First-principles data

When rosiaite-type PbSb2O6 is calculated with BLYP, the calculated band gap is 2.15 eV. Experimentally, PbSb2O6 (P-31m) has a band gap of 3.54 eV (powder, UV-vis diffuse reflectance).
We ran GW (G0W0 from PBEsol) on In7GaSe4S4 (P3m1) and found that its calculated band gap is 1.38 eV.
We ran LAK on Pt2Al3 (P-3m1) ([11-20] axis strained uniaxially by +2%) and found that its calculated band gap is 0.00 eV.
We ran evGW@r2SCAN on zinc-blende MgS and found that its calculated band gap is 6.06 eV.
When Y8Ni (P-62m) is calculated with HSE, the calculated band gap is 0.00 eV.
When Cs3Rb2CuBiSb (R3m) (at 2 GPa) is calculated with PBE0, the calculated band gap is 2.30 eV.
When SbNi2GaO6 (R3) is calculated with CAM-B3LYP, the calculated band gap is 6.38 eV.
When BePbPSb (Cc) (using the BeSnPSb cell parameters) is calculated with GGA-PBEsol, the calculated band gap is 0.00 eV.
When Y2SSe2 (R3m) is calculated with HSE06+D3(BJ), the calculated band gap is 2.66 eV.
We ran MS-PBEl on BaZnO2 (P3121) (-1% uniaxial strain along [0001]) and found that its calculated band gap is 2.77 eV.
We ran HSE on OsS2Br12 (C2/m) (at 1 GPa) and found that its calculated band gap is 1.20 eV.
When cubic Hf3N4 (I-43d) (+1.5% biaxial strain in the (110) plane) is calculated with GW (G0W0 from PBEsol), the calculated band gap is 1.64 eV. Measurements on unstrained Hf3N4 (cubic (c-Hf3N4), I-43d) find a band gap of 1.8 eV.
When CoRhPt4 (Cmmm) is calculated with LAK, the calculated band gap is 0.00 eV.
We ran GLLB-SC on AlGa3O6 (R3) (+2% biaxial strain in the (0001) plane) and found that its calculated band gap is 5.30 eV. In the lab, Al0.5Ga1.5O3 (alloy, monoclinic beta, C2/m) shows a band gap of 5.15 eV (film, XPS energy loss onset).
We ran HSE on TiSi2O6 (C2) (+2.4% uniaxial strain along [010]) and found that its calculated band gap is 6.03 eV.
We ran PBEsol+DMFT on Fe7Sn (I4/mmm) ([001] axis strained uniaxially by -1%) and found that its calculated band gap is 0.00 eV.
We ran r²SCAN on ZrIr2Au (P4/mmm) ([001] axis strained uniaxially by +2%) and found that its calculated band gap is 0.00 eV.
We ran HSE on Sr12Si3GeO4 (Pm) ([001] axis strained uniaxially by -3%) and found that its calculated band gap is 0.70 eV.
When AgNi2IO6 (R3) (+2% biaxial strain in the (0001) plane) is calculated with HSE (remark: not the ground state), the calculated band gap is 2.11 eV.
When Co5Al6 (Immm) ([100] axis strained uniaxially by +0.8%) is calculated with r2SCAN+rVV10, the calculated band gap is 0.00 eV.
When La2ScAlO6 (P-6m2) is calculated with HSEsol, the calculated band gap is 2.89 eV.
When stannite Cu2CdSnS4 (I-42m) is calculated with HSE, the calculated band gap is 1.24 eV. As measured, it has a band gap of 1.4 eV (tetragonal).
We ran HSE on Cd2Zn2SeTe3 (Amm2) and found that its calculated band gap is 1.34 eV.
When CTe2 (P42/mnm) is calculated with DD-r2SCANH, the calculated band gap is 2.19 eV.